{"formula": "C6H16Al2Cl4N2", "sg": "#2", "xc": "HSE06+D3(BJ)", "calculated band gap [eV]": 7.0}
{"formula": "Sn3PbO8", "sg": "Pm", "case": "-1% biaxial strain in the (001) plane", "xc": "MACE-MPA-0 (machine-learned potential)", "remark": "doubtful: it relaxed to a cell whose proportions differ from the given one's by over 8%", "E(ε) − E(0) [meV/atom]": 1.046, "mean in-plane stress (negative in compression) [GPa]": -1.204}
{"formula": "intermetallic ZrHfCu", "sg": "#107", "xc": "EV93", "electronic density of states near the Fermi level (within about 0.2 eV) [states/eV per atom]": 0.544, "mean Fermi speed [10⁵ m/s]": 3.696}
{"formula": "nickel germanide Ni5Ge", "sg": "#67", "case": "no spin", "xc": "DFT-PBEsol", "atomic volume [Å3/atom]": 11}
{"formula": "ScCr5N6", "sg": "C2/m", "case": "at 4 GPa", "xc": "DFT-r2SCAN", "electronic density of states near the Fermi level (within about 0.4 eV) [states/eV per atom]": 0.360, "spin polarization near the Fermi level [%]": 78.60, "highest spin moment of any atom [Bohr magnetons]": 2.834}
{"formula": "intermetallic VPd", "sg": "#123", "case": "on the lattice of VAu", "xc": "DFT-r2SCAN", "electronic density of states near the Fermi level (within about 0.4 eV) [states/eV per atom]": 1.161}
{"formula": "intermetallic Hf3Pd2Al3", "sg": "#189", "case": "-1% uniaxial strain along [1-100]", "xc": "DFT-HSE06", "electronic density of states near the Fermi level (within about 0.2 eV) [states/eV per atom]": 0.431, "E(ε) − E(0) [meV/atom]": 0.645, "tension-positive uniaxial stress [GPa]": -1.116}
{"formula": "cesium tin bromide CsSn2Br5", "sg": "#140", "case": "+1.5% uniaxial strain along [110]", "xc": "DFT-r2SCAN", "a-axis length [Å]": 8.626, "c [Å]": 15.55, "calculated density [g cm⁻³]": 4.421, "mean nearest-neighbour distance [Å]": 2.896, "d_min(Br–first shell) [Å]": 2.715, "maximum first-shell Br–neighbour separation r_max [Å]": 3.166, "experimental value": "unstrained CsSn2Br5 (I4/mcm): a = 8.504, c = 15.299 Å (powder, 295 K, synchrotron XRD)"}
{"formula": "intermetallic Ca2HfTi3Ir4", "sg": "#21", "case": "on the lattice of Ca2HfZr3Ir4", "xc": "DFT-r2SCAN", "mean nearest-neighbour distance [Å]": 2.786, "mean distance d_avg of the 4 nearest atoms from the Ti site [Å]": 2.642}
{"formula": "ordered InP0.5As0.5", "sg": "#187", "xc": "DFT-PBEsol", "calculated band gap [eV]": 0.0}
{"formula": "lanthanum potassium fluoride LaKF4", "sg": "#123", "case": "on the lattice of LaAgF4", "xc": "PET-MAD-S 1.6 (machine-learned potential)", "B0 [GPa]": 80}
{"formula": "zinc-blende MgSe", "sg": "F-43m", "case": "-3% biaxial strain in the (001) plane", "xc": "DFT-HSE06", "lowest photon energy hν with α ≥ 10 μm⁻¹ [eV]": 4.918, "optical reflectance for 589 nm light [%]": 13.13, "RI at 589 nm": 2.136, "Im(ñ) at 589 nm": 0.000, "RI at 193 nm": 3.020, "Im(ñ) at 193 nm": 1.554, "experimental value": "unstrained MgSe (phase not stated): refractive index 2.42 (at 589 nm)"}
{"formula": "potassium bismuth niobium oxide KBi2NbO6", "sg": "#146", "xc": "DFT-PBEsol", "atomic volume [Å3/atom]": 16}
{"formula": "rubidium aluminum sulfide RbAlS2", "sg": "#15", "xc": "DFT-r2SCAN", "calculated band gap [eV]": 3.9}
{"formula": "NaYIn2I6", "sg": "R3", "xc": "DFT-r2SCAN", "atomic volume [Å3/atom]": 43}
{"formula": "Sr2La2CuAgO8", "sg": "#38", "xc": "PBEsol+DMFT", "calculated band gap [eV]": 0.6}
{"formula": "copper manganese hafnium sulfide Cu2MnHfS4", "sg": "#121", "case": "+2% biaxial strain in the (010) plane", "xc": "DFT-r2SCAN", "conduction-band effective mass [mₑ]": 1.30}
{"formula": "cesium tantalum bromide Cs2TaBr6", "sg": "#225", "xc": "DFT-HSE06", "electronic density of states near the Fermi level (within about 0.2 eV) [states/eV per atom]": 1.122, "elastic tensor component C44 [GPa]": 6.99}
{"formula": "intermetallic Ni2Pd8Ga", "sg": "#12", "case": "spins alternating (110) planes", "xc": "OFR2", "electronic density of states near the Fermi level (within about 0.4 eV) [states/eV per atom]": 1.240, "highest spin moment of any atom [Bohr magnetons]": 0.761}
{"formula": "Ge3Pb8C", "sg": "#156", "xc": "DFT (LDA)", "electronic density of states near the Fermi level (within about 0.4 eV) [states/eV per atom]": 0.320}
{"formula": "hafnium nickel arsenide Hf4NiAs", "sg": "#124", "xc": "DFT-r2SCAN", "electronic density of states near the Fermi level (within about 0.4 eV) [states/eV per atom]": 0.779}
{"formula": "intermetallic IrSn2", "sg": "#225", "case": "+1.6% biaxial strain in the (001) plane", "xc": "PET-MAD-S 1.6 (machine-learned potential)", "E(ε) − E(0) [meV/atom]": 5.020, "mean in-plane stress (negative in compression) [GPa]": 2.338}
{"formula": "FeNiSe", "sg": "P-3m1", "case": "on the lattice of FeNiTe", "xc": "rev-vdW-DF2", "remark": "doubtful: a control may not isolate what it is meant to, or may not be quite as described", "MAE per atom (> 0 for easy axis) [meV/atom]": 0.013, "magneto-crystalline anisotropy energy (MAE) per volume (positive values favour an easy axis) [MJ/m³]": 0.120}
{"formula": "AuAsS4", "sg": "#15", "xc": "DFT-HSE06", "calculated band gap [eV]": 1.7}
{"formula": "WNb", "sg": "Cmmm", "xc": "WC", "calculated band gap [eV]": 0.0}
{"formula": "scandium copper antimonide ScCu5Sb", "sg": "#123", "xc": "PET-MAD-S 1.6 (machine-learned potential)", "remark": "without LO-TO splitting", "highest-frequency Γ mode without LO–TO splitting [cm⁻¹]": 270}
{"formula": "barium copper nickel phosphide Ba2CuNi3P8", "sg": "#115", "case": "-2.4% uniaxial strain along [110]", "xc": "AM05", "electronic density of states near the Fermi level (within about 0.4 eV) [states/eV per atom]": 0.322}
{"formula": "ordered GaP0.2As0.8", "sg": "#44", "xc": "DFT-r2SCAN", "atomic volume [Å3/atom]": 22}
{"formula": "rubidium lead antimonide Rb2PbSb2", "sg": "#72", "xc": "DFT-PBEsol", "formation energy from the elements [eV per atom]": -0.2}
{"formula": "Li2PbGeS3Se", "sg": "#9", "xc": "DFT-r2SCAN", "conduction-band effective mass [mₑ]": 0.39}
{"formula": "L10 FePd", "sg": "#123", "xc": "DFT-r2SCAN", "remark": "without LO-TO splitting", "highest-frequency Γ mode without LO–TO splitting [cm⁻¹]": 248}
{"formula": "Pb2GeI6", "sg": "#166", "xc": "rVV10", "hole effective mass mh* harmonically averaged over directions [mₑ]": 0.787, "G_Hill [GPa]": 8.18, "E_VRH [GPa]": 21.25, "elastic tensor component C11 [GPa]": 31.41, "elastic tensor component C12 [GPa]": 11.32}